Calculated properties

Formula & Symmetry & Case & Theory & Remark & Result & expt. \\
\hline
4H-zinc sulfide & - & -0.8% biaxial strain in the (0001) plane & PET-OMat-S+D3(BJ) (machine-learned potential) & - & cell volume per atom 19.3 Å^3/atom & unstrained ZnS (4-layer polytype, P63mc): volume = 19.81 Å³/atom (diffraction) \\
Ag2Ni3Sn2 & Cm & - & DFT (PBEsol) & - & ΔHf 0.00 eV/atom & - \\
AcN & P63mc & +1.5% biaxial strain in the (0001) plane, other dimensions held & PET-OMat-S (machine-learned potential) & without LO-TO splitting & highest-frequency Γ mode without LO–TO splitting 385 1/cm & - \\
MgPbGe2N4 & Cm & at 5 GPa & HSE06@PBE & - & calculated band gap 1.93 eV & - \\
HgSr & #221 & - & DFT (PBE) & - & cell volume per atom 32.5 Å^3/atom & volume = 30.93 Å³/atom (diffraction) \\
MnAl2O4 spinel & Fd-3m & - & PBEsol+U & - & highest spin moment of any atom 4.609 Bohr magnetons & ordered moment = 3.3 μB (spinel, for Mn, neutron diffraction) \\
NbO6PbTi2 & #155 & - & DFT (r2SCAN) & - & density of electronic states g(E) within roughly 0.2 eV on either side of the Fermi level 0.299 states/eV per atom; spin polarization near the Fermi level 67.68 %; highest spin moment of any atom 0.518 Bohr magnetons & - \\
WTi3Si4 & Pmm2 & -1% biaxial strain in the (001) plane & DFT (PBE) & - & cell volume per atom 14.8 Å^3/atom & - \\
galena (lead sulfide) & - & - & DFT (PBE) & - & cell volume per atom 27.1 Å^3/atom & volume = 26.15 Å³/atom (diffraction) \\
Ge3Si3N8 & P-6 & +1.5% biaxial strain in the (0001) plane & PET-MAD-S 1.6+D3(BJ) (machine-learned potential) & - & strain energy Es 7.269 meV per atom; ⟨σ∥⟩ (tension positive) 6.895 GPa & - \\
Sc3Ga2AlN6 & P3m1 & +3% biaxial strain in the (0001) plane & DFT (PBE) & - & cell volume per atom 13.3 Å^3/atom & - \\
MoS2Se2W & #187 & - & GFN1-xTB (tight binding) & - & calculated minimum direct band gap 1.420 eV & MoS2Se2W (alloy, P63/mmc): optical gap = 1.74 eV (nanostructure, UV-Vis absorbance) \\
O6Si2Sn & #5 & - & rev-vdW-DF2 & doubtful: it includes the strain energy of another functional's geometry & ΔHf -2.42 eV/atom & - \\
Al2NP & R3m & +0.5% uniaxial strain along [1-100] & DFT (r2SCAN) & without LO-TO splitting & highest-frequency Γ mode without LO–TO splitting 662 1/cm & - \\
O6PbSnTi2 & #99 & -0.75% biaxial strain in the (110) plane & PET-OMAD-S (machine-learned potential) & - & cell volume per atom 12.7 Å^3/atom & - \\
YScIn2N4 & Pmm2 & -0.8% uniaxial strain along [100] & mBJ & - & calculated band gap 2.27 eV & - \\